Computed values

the Boltzmann equation for a metal (on r2SCAN's electron-phonon coupling, with PBEsol's spin-orbit correction) gives orthorhombic Zr2PbSi3 (space group Pmmn) an electron λ_mfp (300 K, r2SCAN, any SOC correction applied) of 6.3 nm, a ρph(300 K) from r2SCAN with any SOC correction of 48.63 micro-ohm cm, a r2SCAN square-wire resistivity ρ (w = 8 nm, T = 300 K, any SOC correction included) of 59.6 micro-ohm cm, a Drude relaxation time at room temperature (r2SCAN, with any spin-orbit correction) of 11.4 fs, a ratio of the largest to the smallest principal resistivity of 4.02 and a phonon-limited electrical resistivity at room temperature in the lowest-resistivity direction of 35.83 micro-ohm cm.
r2SCAN+U gives trigonal Ni15Ti4O24 (space group P-3m1) a highest magnetic moment on any atom of 1.69 μB, a spontaneous magnetization of 0.43 T and an energy of the lowest non-ferromagnetic order relative to the ferromagnetic state of -45 meV per magnetic atom.
r2SCAN+rVV10 predicts that orthorhombic Y5Si2Bi2 (space group Cmce) has a charge-current spin polarization Pj (majority spin positive) of 0.00 %, an rms Fermi velocity of 2.50 10⁵ m/s, a min. plasma freq. over all directions of 1.20 eV, a ρ × λ of 38.7 10⁻¹⁶ Ω m², a resistivity × electron MFP, best axis of 31.4 10⁻¹⁶ Ω m² and a resistivity times electron mean free path along the axis where the product is largest of 71.7 10⁻¹⁶ Ω m².
DFT-r2SCAN gives the sulvanite-type copper tantalum sulfide (100) surface an E_vac − E_VBM of 4.8 eV.
DFT-HSE06 predicts that Cs4Sn2Te7 (space group C2/c) has a calculated Eg^dir of 1.94 eV.
HSE06+D3 predicts that tetragonal Ag2MgSnTe4 (space group I-4) has a net magnetization of 0.0 μB/atom.
DFT-r2SCAN predicts that tetragonal YRhGa3Ge (space group I4/mmm) has a min. plasma freq. over all directions of 3.63 eV, a maximum plasma frequency over all directions of 4.65 eV, an unscreened plasma frequency along a of 4.65 eV, a ħω_p,b of 4.65 eV, a ħω_p,c of 3.63 eV and an rms Fermi velocity of 5.96 10⁵ m/s.
r2SCAN+rVV10 gives hexagonal indium monosulfide (InS) (space group P6_3/mmc) a D_calc of 4.64 g/cm3, a ΔE vs. competing phases of 15 meV atom⁻¹ and a cohesive energy Ec of 3.54 eV per atom. Measurements on InS (Pnnm) find a density of 5.18 g/cm³.
DFT-r2SCAN gives orthorhombic UTiNb2O10 (space group Fddd) a D_calc of 5.50 g/cm3, a ΔE vs. competing phases of -7 meV atom⁻¹ and a cohesive energy Ec of 6.77 eV per atom.
DFT-HSE06 gives orthorhombic zinc germanate (Zn2GeO4) (space group Imma) a largest eigenvalue of the κl tensor at room temperature (HSE06 + BTE) of 13.91 W/mK.
r2SCANh, of the electrons alone, at long wavelengths gives mullite-type Bi2Ga4O9 an optical birefringence of 0.057 and an index of refraction of 2.022. In the lab, Bi2Ga4O9 (Pbam) shows a refractive index of 2.172 (at 580 nm, greatest principal value, prism method).
Boltzmann equation in r2SCAN+U predicts that 9R-barium manganite (remark: without scattering by spins) has a κL,max/κL,min at room temperature from the r²SCAN+U phonon BTE of 1.20, a lowest directional κL at room temperature (r²SCAN+U) of 5.92 W/mK and a directionally averaged κL at room temperature (BTE, r2SCAN+U) of 6.32 W/mK.
r2SCANh predicts that SrMg2Al2N4 (space group Cm) (remark: without LO-TO splitting) has a top zone-centre optical mode of 786 cm-1.
Boltzmann equation in r2SCAN gives chalcopyrite CuInSe2 (space group I-42d) (temperature: 300) a mean relative spectral width of the phonon modes at room temperature from Boltzmann transport theory at the r²SCAN level of 3.23 % and a fractional contribution of intermode tunnelling to κph at room temperature from the phonon Boltzmann equation in r2SCAN of 1.88 %.
DFT-r2SCAN predicts that trigonal Co2Ni2Cu (space group P-3m1) has a D_calc of 9.23 g/cm3, a ΔE vs. competing phases of 31 meV atom⁻¹, a cohesive energy Ec of 4.52 eV per atom and a N(EF) of 0.63 per eV per atom.
HSE06 with spin-orbit coupling where it matters, at 300 K predicts that tetragonal CuGaGeS4 (space group I-4) has a HSE06 electron DOS mass of 0.40 m₀.